Computed values

r²SCAN+SOC gives ZrWGeSi3 (P4mm) a volume of 15.3 Å³/atom. GGA-PBEsol predicts that HfNiPtPd (Pmmm) has a volume of 14.7 Å³/atom. r²SCAN+rVV10 predicts that 3R-tantalum diselenide (at 4 GPa) has a volume of 20.7 Å³/atom. Experiment gives TaSe2 (P63/mmc) at ambient pressure a volume of 21.58 Å³/atom (diffraction). GGA-PBEsol predicts that MoRu3Si2 (P4/mmm) has a volume of 12.9 Å³/atom. GGA-PBEsol gives Zr3Nb2WN6 (P3m1) a volume of 11.0 Å³/atom. N12 predicts that MgCN2 (magnesium cyanamide) (R-3m) has a volume of 10.6 Å³/atom. HSE06 hybrid DFT predicts that LaCu3B (Pm-3m) has a volume of 15.5 Å³/atom. LDA+SOC predicts that Li2TlPO4 (I-42m) (-0.5% uniaxial strain along [100]) has a volume of 11.8 Å³/atom. r2SCAN meta-GGA gives YNiGa2 (R-3m) a volume of 18.0 Å³/atom. In the lab, YNiGa2 (Cmcm) shows a volume of 17.18 Å³/atom (diffraction). PET-OMat-S (machine-learned potential) predicts that ScGaAlN3 (Imm2) (+1.5% uniaxial strain along [010]) has a volume of 10.1 Å³/atom. r2SCAN meta-GGA predicts that Rb2AcYTe4 (P2/m) has a volume of 40.9 Å³/atom. SevenNet-0 (machine-learned potential) gives CrRh4 (I4/m) (+1% uniaxial strain along [100]) a volume of 13.8 Å³/atom.